Simulation summary

At the r2SCAN meta-GGA level, a rubidium substitutional on strontium in SrAu2O4 [I4_1/a, No. 88] (1/4 substitution) shows an a-axis length of 6.303 Å, a c-axis lattice parameter of 10.23 Å, an average of the 8 shortest interatomic distances from the doping site of 2.801 Å and a relative variation of the volume per atom of 2.913 %.
At the DFT-LDA level, Mg substituting for Al in CuGaAl4O8 [F-43m] (1 in 8) shows an a-axis length of 8.033 Å, an average of the 6 shortest interatomic distances from the doping site of 2.018 Å and a relative variation of the volume per atom of 0.792 %.
At the DFT (PBEsol) level, orthorhombic PtSi [Pnma] shows an a-axis length of 5.573 Å, a unit-cell parameter b of 3.610 Å, a c-axis lattice parameter of 5.923 Å, a ρ_calc of 12.44 g cm⁻³, an average distance from each atom to its closest neighbor of 2.422 Å and a shortest interatomic contact of 2.422 Å. Measurements on PtSi (Pnma) find a = 5.595, b = 3.603, c = 5.932 Å (diffraction, on the paper's own axes) and a density of 12.394 g/cm³ (MnP type, X-ray density).
According to DFT (PBEsol), YPtZn [I4mm] has an a-axis length of 3.513 Å, a c-axis lattice parameter of 9.046 Å, a ρ_calc of 10.39 g cm⁻³, an average distance from each atom to its closest neighbor of 2.798 Å and a shortest interatomic contact of 2.787 Å.
According to DFT (PBEsol), K3GaO3 [C2/m, No. 12] has an a-axis length of 7.069 Å, a unit-cell parameter b of 11.02 Å and a c-axis lattice parameter of 6.435 Å.
At the DFT (PBEsol) level, a silver substitutional on copper in HgBa2CuO4 [P4/mmm, No. 123] (1/4 substitution) shows an a-axis length of 3.929 Å, a c-axis lattice parameter of 9.574 Å, an average of the 4 shortest interatomic distances from the doping site of 2.068 Å and a relative variation of the volume per atom of 2.436 %.
According to PBE+D3(BJ), an iron substitutional on molybdenum in WMoS2Se2 [P3m1, No. 156] (1/4 substitution) has an a-axis length of 3.213 Å, a c-axis lattice parameter of 12.39 Å, an average of the 6 shortest interatomic distances from the doping site of 2.388 Å and a relative variation of the volume per atom of -0.469 %.
At the PBE+D3(BJ) level, InVP2I2 [P-6m2] shows an a-axis length of 3.764 Å and a c-axis lattice parameter of 12.31 Å.
According to DFT (PBEsol), a gallium substitutional on aluminum (10-fold site) in PtCuAl4 [R-3m, No. 166] (1/16 substitution) has an a-axis length of 4.111 Å, a c-axis lattice parameter of 20.15 Å, an average of the 10 shortest interatomic distances from the doping site of 2.740 Å and a relative variation of the volume per atom of -0.024 %.
According to DFT (PBEsol), Ru2CoNi [Pmmm, No. 47] has an a-axis length of 2.569 Å, a unit-cell parameter b of 3.605 Å and a c-axis lattice parameter of 5.128 Å.
At the DFT (PBE) level, a hafnium substitutional on titanium in Ti3Pt3GeSi2 [P3, No. 143] (1/9 substitution) shows an a-axis length of 6.519 Å, a c-axis lattice parameter of 3.789 Å, an average of the 15 shortest interatomic distances from the doping site of 3.018 Å and a relative variation of the volume per atom of 0.991 %.
According to DFT (PBE), YTaO4 (yttrium tantalate) [P2_1, No. 4] has an a-axis length of 5.199 Å, a unit-cell parameter b of 5.219 Å and a c-axis lattice parameter of 5.427 Å.
At the r2SCAN meta-GGA level, MgTaNbO6 [P-42_1m, No. 113] shows an a-axis length of 4.726 Å and a c-axis lattice parameter of 9.187 Å.
At the DFT (PBE) level, GaAlP2 [P-4m2, No. 115] shows an a-axis length of 3.894 Å and a c-axis lattice parameter of 5.498 Å.
At the DFT-LDA level, an antimony substitutional on tellurium in Cd2SeTe [P-4m2, No. 115] (1/8 substitution) shows an a-axis length of 4.375 Å, a c-axis lattice parameter of 6.191 Å, an average of the 4 shortest interatomic distances from the doping site of 2.687 Å and a relative variation of the volume per atom of -0.212 %.
At the rev-vdW-DF2 level, MnNiCl2I2 [Cm, No. 8] shows an a-axis length of 12.59 Å, a unit-cell parameter b of 3.804 Å, a c-axis lattice parameter of 6.552 Å, a ρ_calc of 4.716 g cm⁻³, an average distance from each atom to its closest neighbor of 2.561 Å and an interaxial angle β in the conventional cell of 100.4 degrees.